First-principles data

compound & symmetry & case & measured & method & result \\
\hline
cubic Ta-V compound TaV$_3$ & Fm$\bar{3}$m & - & - & PET-OMAD-S (machine-learned potential) & aggregate shear-wave velocity V$_S$ 1.040 km s⁻¹; θ$_D$ from elastic constants 146.2 K \\
tetragonal CsBr$_2$F & P4/mmm & +3% biaxial (001) strain at constant perpendicular cell length & - & TPSS & theoretical E$_{gap}$ 2.05 eV \\
monoclinic tantalum niobium phosphide TaNbP$_2$ & Pc & - & - & PET-OMAD-S (machine-learned potential) & Voigt–Reuss–Hill shear modulus 101.2 GPa; isotropic Young's modulus in the Voigt–Reuss–Hill (VRH) scheme 257.6 GPa; highest Γ-point phonon frequency of the simulation cell 396.8 cm-1; mixing energy relative to NbP and TaP in the I41md structure -2.270 meV per atom; isotropic Poisson ratio (VRH) 0.273; longitudinal sound speed in the polycrystalline material 6.005 km s⁻¹ \\
tetragonal B$_2$NP & I$\bar{4}$2d & - & - & GFN1-xTB (tight binding) & C13 138.8 GPa; C33 442.6 GPa; C44 242.8 GPa; isotropic Poisson ratio (VRH) 0.171; calculated Vickers hardness (empirical relation) 30.98 GPa; longitudinal sound speed in the polycrystalline material 12.74 km s⁻¹ \\
tetragonal W-Ru compound WRu$_2$ & I4/mmm & - & - & PBEsol & ρλ perpendicular to the c-axis 4.365 10⁻¹⁶ Ω m²; out-of-plane (c-axis) ρλ product 5.921 10⁻¹⁶ Ω m² \\
zinc-blende AlAs & F-43m & -1.5% biaxial strain in the (001) plane & - & GFN1-xTB (tight binding) & strain energy per atom 2.472 meV per atom; mean in-plane normal stress in the tension-positive convention -1.259 GPa \\
rock-salt calcium oxide & - & -0.8% uniaxial deformation along [111] & unstrained CaO (Fm-3m): volume 13.94 Å³/atom (298 K, diffraction) & PBEsol & cell volume per atom 13.6 Å³/atom \\
VCl2 & Fm-3m & - & - & r2SCAN & cell volume per atom 20.1 Å³/atom \\
CsCl-type cesium bromide & Pm$\bar{3}$m & - & bulk modulus 16 GPa (cubic, polycrystal, 293 K) & PBE & incompressibility 12 GPa \\
WC-type NbN & P-6m2 & - & - & PET-OMAD-S (machine-learned potential) & minimum optical phonon frequency ω$_{min}$ at the Γ point (imaginary modes negative) 502.9 cm-1 \\
trigonal RuTi$_2$C$_2$N & P$\bar{3}$m1 & in the HfTi$_2$C$_2$N lattice & - & LDA & theoretical E$_{gap}$ 0.00 eV \\
cubic sodium lithium chloride Na$_3$LiCl$_4$ & Pm$\bar{3}$m & - & - & r2SCAN & density 2.183 g/cm^3; nearest-neighbor distance averaged over all atoms 2.746 Å; a-axis length 5.491 Å; average bond length from Na to its 6 closest atoms 2.746 Å; average bond length from Li to its 6 closest atoms 2.746 Å \\